According to BEEF-vdW, CuAgB2Se4 (space group I-4) (+0.5% isotropic strain within the (001) plane) has a computed band gap of 1.46 eV. At the PBEsol level, Nb4LiAlC2 (space group P-6m2) shows an optical reflectance for 589 nm light of 44.79 %, a refractive index at 589 nm of 3.130, an imaginary part of the refractive index at 589 nm of 2.370, a refractive index at 193 nm of 1.972 and an imaginary part of the refractive index at 193 nm of 2.007. At the PBEsol level, P13C2 (space group R-3m) shows a formation energy per atom of 0.68 eV per atom. According to PBEsol, Nb3CrAl2B2 (space group P3m1) has a compression modulus of 166 GPa. According to r2SCAN, cubic Laves phase NbCo2 ([111] axis strained uniaxially by -1.2%) has a near-Fermi-level density of states (DOS, window half-width ≈ 0.2 eV) of 1.458 states/eV per atom, an energy difference ΔE with respect to the unstrained lattice of 2.161 meV per atom and a σ_uniaxial (tensile > 0) of -4.525 GPa. According to optB86b-vdW, Rb3TaS4 (space group I-43m) has a m_e* of 0.90 mₑ. At the PBEsol level, Fe2Ni (space group P-3m1) (-3% isotropic strain within the (11-20) plane) shows an a-axis lattice constant of 3.890 Å, a c lattice constant of 2.344 Å, a mass density of 9.003 g/cm³, an average distance from each atom to its closest neighbor of 2.326 Å, a distance from iron to the closest atom in its first coordination shell of 2.317 Å and a longest Fe–X distance (X = first-shell neighbor) of 2.450 Å. At the PET-OMat-S (machine-learned potential) level, FeCo6Ge (space group P-6m2) shows an atomic volume of 11.0 Å³ per atom. According to MACE-MPA-0 (machine-learned potential), InSn2 (space group I4/mmm) (remark: doubtful: it relaxed to a cell whose proportions differ from the given one's by over 8%) has an atomic volume of 27.6 Å³ per atom. According to PBEsol, SnSi2O6 (space group C222) (C222 order with 67% unlike pairs) has an atomic volume of 16.3 Å³ per atom. According to LDA, Ga5Al2Sb7 (space group I-4m2) has a computed E_g^dir of 0.222 eV. At the r2SCAN+SOC level, BaCoCu2 (space group R-3m) shows a near-Fermi-level density of states (DOS, window half-width ≈ 0.2 eV) of 0.551 states/eV per atom, a highest spin magnetic moment among all atomic sites of 2.010 μ_B and a largest magnitude of the atomic orbital moment μ_L of 0.067 μ_B. At the PET-OMat-S (machine-learned potential) level, Fe5WSi4 (space group P4/mmm) shows a VRH shear modulus G of 132.2 GPa, a Hill Young's modulus E_H of 336.4 GPa, a C11 of 449.9 GPa, a C12 of 142.8 GPa, a C13 of 151.1 GPa and a C33 of 430.4 GPa. According to Stillinger-Weber (force field), CdHgZn6Te8 (space group Cm) (+1.5% uniaxial strain along [010]) has an atomic volume of 29.8 Å³ per atom. According to TASK, Fr4AuBr3 (space group Cmmm) (remark: doubtful) has a harmonic mean of the directional hole effective masses of 2.304 mₑ. According to PET-MAD-S 1.6 (machine-learned potential), VRh3 (space group Pm-3m) (+1.6% isotropic strain within the (001) plane) has an atomic volume of 13.6 Å³ per atom. As measured, unstrained VRh3 (Pm-3m) has a volume of 13.55 Å³/atom (diffraction). At the r2SCAN level, Pd8Ni3Pt (space group P1) (+0.8% uniaxial strain along [100]) shows an atomic volume of 14.2 Å³ per atom. At the MVS level, CoCu2Al3 (space group P-3m1) (in the PtCu2Al3 lattice) shows a near-Fermi-level density of states (DOS, window half-width ≈ 0.2 eV) of 0.307 states/eV per atom. According to PBEsol, Ti2FeIr2CuGa2 (space group P-4m2) (-0.5% isotropic strain within the (001) plane) has an atomic volume of 13.5 Å³ per atom. According to PBEsol, Co10CuPd (space group Cm) has a mass density of 9.713 g/cm³, an average distance from each atom to its closest neighbor of 2.433 Å, an a-axis lattice constant of 4.954 Å, a lattice parameter b of 8.046 Å, a c lattice constant of 6.630 Å and a conventional unit cell angle β of 100.8 °. At the PBEsol level, Mn2O3 (space group R-3) (-1% isotropic strain within the (0001) plane) shows a highest spin magnetic moment among all atomic sites of 4.597 μ_B, an energy difference ΔE with respect to the unstrained lattice of 1.871 meV per atom and a half-trace of the in-plane stress tensor (compression negative) of -2.538 GPa. Measurements on unstrained Mn2O3 (Pbca) find an ordered moment of 3.5 μB (for Mn, 2 K, neutron powder diffraction). According to vdW-DF-C09, LaFeCo (space group Imma) has a near-Fermi-level density of states (DOS, window half-width ≈ 0.2 eV) of 1.170 states/eV per atom, an electron spin polarization in an energy window around E_F of -48.10 % and a highest spin magnetic moment among all atomic sites of 2.168 μ_B. According to PBEsol, ordered Nb0.5Ta1.5C (space group C2/m) has a formation energy per atom of -0.63 eV per atom. According to PBEsol, RbCdInCl6 (space group P312) has a VRH shear modulus G of 6.53 GPa, a Hill Young's modulus E_H of 17.34 GPa, a C11 of 34.87 GPa, a C12 of 18.47 GPa and a C13 of 11.73 GPa. At the HSE06 level, VCrAs2 (space group Pmc2_1) shows a near-Fermi-level density of states (DOS, window half-width ≈ 0.2 eV) of 0.525 states/eV per atom. According to LDA, MnPtAu2 (space group P4/mmm) (remark: not the ground state; doubtful) has a magnetocrystalline anisotropy energy E_MCA (positive favors an easy axis) of 0.088 meV per atom. At the r2SCAN level, SrMg2Sb2O8 (space group P-3) shows a VRH shear modulus G of 19.03 GPa, a Hill Young's modulus E_H of 52.43 GPa, a C11 of 114.3 GPa, a C12 of 64.68 GPa and a C13 of 47.63 GPa. According to PBEsol, MnFe5Ga4 (space group P4/mmm) has a near-Fermi-level density of states (DOS, window half-width ≈ 0.2 eV) of 1.160 states/eV per atom, an electron spin polarization in an energy window around E_F of -21.30 % and a highest spin magnetic moment among all atomic sites of 2.002 μ_B. According to r2SCAN, Sn6GeSi3 (space group R3m) (+3% biaxial strain in the (0001) plane, other dimensions held) has a computed band gap of 0.00 eV. According to PBEsol, CaScSb2 (space group I4/mmm) has a mass density of 5.048 g/cm³, an average distance from each atom to its closest neighbor of 3.043 Å, an a-axis lattice constant of 4.446 Å, a c lattice constant of 21.87 Å and a mean bond length between the Sc site and its 8 nearest neighbours of 3.015 Å. According to PBEsol, CdAsP (space group R3m) has a mass density of 6.026 g/cm³, an average distance from each atom to its closest neighbor of 2.579 Å, an a-axis lattice constant of 3.508 Å, a c lattice constant of 16.93 Å and a mean bond length between the Cd site and its 12 nearest neighbours of 3.225 Å. According to rVV10, InSn3 (space group I-42d) has a formation energy per atom of 0.03 eV per atom.